Calculated properties

Q: What does DFT (r2SCAN) give for a neutral Te-on-Se antisite in Pb6S3Se2Te in P-3m1 (36-atom cell)?
A: The calculated largest E_g near the Fermi energy is 0.624 eV and the calculated E_LUMO − E_HOMO is 0.624 eV.

Q: What does SCAN give for neutral interstitial Si in O₈SiTi₃ in Pm (24 atoms/cell)?
A: The calculated largest E_g near the Fermi energy is 1.800 eV and the calculated E_LUMO − E_HOMO is 0.636 eV.

Q: What does hybrid DFT (HSE06) give for Br₂Cl₅Cs₈Se in P2/m (far configuration)?
A: The calculated largest E_g near the Fermi energy is 2.669 eV, the calculated E_LUMO − E_HOMO is 1.589 eV, the M_tot per cell is 2 μB, the largest single-site spin moment (m_max) is 0.876 μB and the pair interaction energy (negative = attractive) is -0.001 eV.

Q: What does DD-RSH-CAM give for aluminum orthovanadate in F4̄3m?
A: The calculated largest E_g near the Fermi energy is 8.055 eV and the calculated E_LUMO − E_HOMO is 8.055 eV.

Task: estimate the HISS result for P replacing Sb in FrMnSb in P4/nmm (1 in every 8 substituted).
Answer: calculated largest E_g near the Fermi energy 1.417 eV, calculated E_LUMO − E_HOMO 1.417 eV, M_tot per cell 0.000 μB and largest single-site spin moment (m_max) 4.686 μB

Experiment gives undoped ZnS (4H, P63mc) a band gap of 3.85 eV.
Q: What does r²SCAN+D3(BJ) give for C replacing Zn (site 2 of 2) in 4H-zinc(II) sulfide (1 in every 16 substituted)?
A: The calculated largest E_g near the Fermi energy is 1.325 eV and the calculated E_LUMO − E_HOMO is 1.325 eV.

Q: What does DFT (r2SCAN) give for SrGeN2 in P21/c?
A: The calculated largest E_g near the Fermi energy is 3.203 eV and the calculated E_LUMO − E_HOMO is 3.203 eV.

Task: estimate the DD-PBE0 result for RaMn2O3 in C2/m.
Answer: calculated largest E_g near the Fermi energy 2.212 eV, calculated E_LUMO − E_HOMO 2.212 eV and largest single-site spin moment (m_max) 4.171 μB

Q: What does hybrid DFT (HSE06) give for GaInPSb in I2₁2₁2₁?
A: The calculated largest E_g near the Fermi energy is 1.003 eV and the calculated E_LUMO − E_HOMO is 1.003 eV.

Task: estimate the HLE16 result for Ta replacing Sc in C₃Sc₄ in I4̄3d (1 in every 16 substituted).
Answer: calculated largest E_g near the Fermi energy 0.362 eV and calculated E_LUMO − E_HOMO 0.000 eV

Q: What does hybrid DFT (HSE06) give for a neutral Ca vacancy (site 2 of 2) in Ca₄H₁₄Mg₃ in P31m (63 atoms/cell)?
A: The calculated largest E_g near the Fermi energy is 3.911 eV and the calculated E_LUMO − E_HOMO is 0.000 eV.

Task: estimate the hybrid DFT (HSE06) result for P substituting for Se (site 2 of 2) in Cd2Zn2SSe3 in Amm2 (1 in 12).
Answer: calculated largest E_g near the Fermi energy 1.630 eV and calculated E_LUMO − E_HOMO 0.000 eV

Task: estimate the DFT-PBEsol result for GaO₄ScZn in R3m.
Answer: calculated largest E_g near the Fermi energy 2.351 eV and calculated E_LUMO − E_HOMO 2.351 eV

Q: What does hybrid DFT (HSE06) give for In replacing Mo (site 3 of 3) in a sheet of Mo₃ReS₁₀Ta (1 in every 6 substituted) (remark: doubtful: a hybrid seldom loses a moment, so this one has probably kept a false state from its start)?
A: The calculated largest E_g near the Fermi energy is 0.366 eV, the calculated E_LUMO − E_HOMO is 0.000 eV, the M_tot per cell is 0.000 μB and the largest single-site spin moment (m_max) is 0.379 μB.

In experiments on undoped CrCl3 (R-3), the optical gap is 1.76 eV (single crystal, low-temperature absorbance).
Task: estimate the hybrid DFT (HSE06) result for Pt replacing Cr in rhombohedral chromium trichloride (1 in every 8 substituted) (remark: doubtful: the cells may be in different spin or electronic states, so their differences needn't come from the stated change).
Answer: calculated largest E_g near the Fermi energy 1.737 eV, calculated E_LUMO − E_HOMO 1.356 eV and M_tot per cell 20 μB

Task: estimate the r²SCANh result for In3BAs2Sb2 in P1.
Answer: calculated largest E_g near the Fermi energy 0.331 eV and calculated E_LUMO − E_HOMO 0.331 eV

Task: estimate the hybrid DFT (HSE06) result for a neutral Cs vacancy in Cs₂H₂Pd in Pnnm (30 atoms/cell).
Answer: calculated largest E_g near the Fermi energy 2.566 eV and calculated E_LUMO − E_HOMO 0.000 eV

Q: What does rSCAN give for neutral interstitial H in BrCs₃H₂ in P3̄m1 (24 atoms/cell)?
A: The calculated largest E_g near the Fermi energy is 2.153 eV and the calculated E_LUMO − E_HOMO is 0.862 eV.

Q: What does PBE0 give for a neutral Si vacancy in β-silylpotassium (40 atoms/cell)?
A: The calculated largest E_g near the Fermi energy is 3.086 eV and the calculated E_LUMO − E_HOMO is 3.086 eV.

Task: estimate the hybrid DFT (HSE06) result for a neutral Se vacancy (site 1 of 3) in Pb8S3Se3Te2 in Pm (32-atom cell) (remark: doubtful: the cells may differ in a second way, such as a distortion that only some of them made, so their differences needn't come from the stated change).
Answer: calculated largest E_g near the Fermi energy 0.310 eV and calculated E_LUMO − E_HOMO 0.310 eV

Q: What does HSE06+D3(BJ) give for a neutral Ga vacancy (site 2 of 5) in Ga₅InSSe₅ in Cm (36 atoms/cell)?
A: The calculated largest E_g near the Fermi energy is 1.540 eV and the calculated E_LUMO − E_HOMO is 0.000 eV.

Task: estimate the hybrid DFT (HSE06) result for P substituting for Se (site 1 of 3) in MgHg4Se5 in F222 (1 in 15).
Answer: calculated largest E_g near the Fermi energy 0.341 eV and calculated E_LUMO − E_HOMO 0.000 eV

Task: estimate the vdW-DF-cx result for Al₂CuGa₃O₈ in Imm2.
Answer: calculated largest E_g near the Fermi energy 0.366 eV and calculated E_LUMO − E_HOMO 0.046 eV

Q: What does hybrid DFT (HSE06) give for a neutral As-on-Mn antisite in AsH₂MnO₅ in C2/c (36 atoms/cell) (remark: not the ground state)?
A: The calculated largest E_g near the Fermi energy is 2.377 eV, the calculated E_LUMO − E_HOMO is 2.377 eV, the M_tot per cell is 12 μB and the largest single-site spin moment (m_max) is 3.473 μB.

Experiment gives Ga0.25Al0.75N (alloy, P63mc) a band gap of 5.2 eV (film, doped, 295 K, photoluminescence).
Task: estimate the DFT (r2SCAN) result for a neutral Al-on-Ga antisite in ordered Ga₀.₂₅Al₀.₇₅N in I4̄2m (40 atoms/cell).
Answer: calculated largest E_g near the Fermi energy 3.956 eV and calculated E_LUMO − E_HOMO 3.956 eV

Q: What does HISS give for S replacing O in AcHO in R3̄m (1 in every 8 substituted)?
A: The calculated largest E_g near the Fermi energy is 4.341 eV and the calculated E_LUMO − E_HOMO is 4.341 eV.

Task: estimate the B3PW91 result for a neutral Te-on-Sn antisite (site 3 of 3) in CdPb₃Sn₃Te₇ in P1 (28 atoms/cell).
Answer: calculated largest E_g near the Fermi energy 0.978 eV and calculated E_LUMO − E_HOMO 0.978 eV

When AsS3Sb (amorphous) is measured, the optical gap is 1.87 eV (film, 298 K, indirect allowed Tauc fit, after 532 nm laser illumination, optical transmission).
Task: estimate the HSE06+D3(BJ) result for AsS₃Sb in Pnma.
Answer: calculated largest E_g near the Fermi energy 1.659 eV and calculated E_LUMO − E_HOMO 1.659 eV

Q: What does hybrid DFT (HSE06) give for a neutral Hf-on-Na antisite (site 1 of 2) in GeHfNa₂Se₄ in P2/m (32 atoms/cell)?
A: The calculated largest E_g near the Fermi energy is 1.218 eV and the calculated E_LUMO − E_HOMO is 0.000 eV.

Q: What does hybrid DFT (HSE06) give for a neutral Cl vacancy in Cs2HfF4Cl2 in C2/m (36-atom cell)?
A: The calculated largest E_g near the Fermi energy is 4.576 eV, the calculated E_LUMO − E_HOMO is 1.713 eV and the M_tot per cell is 1 μB.

Q: What does DFT-PBEsol give for a neutral S vacancy (next to 2 La, 1 Na and 3 Sr) in NaSr2LaS4 in P2/m (32-atom cell)?
A: The calculated largest E_g near the Fermi energy is 1.452 eV and the calculated E_LUMO − E_HOMO is 0.000 eV.

Q: What does evGW0@r²SCAN give for Ba replacing Ca in CaMgO₈Sc₄ in R3m (1 in every 4 substituted)?
A: The calculated largest E_g near the Fermi energy is 6.112 eV and the calculated E_LUMO − E_HOMO is 6.112 eV.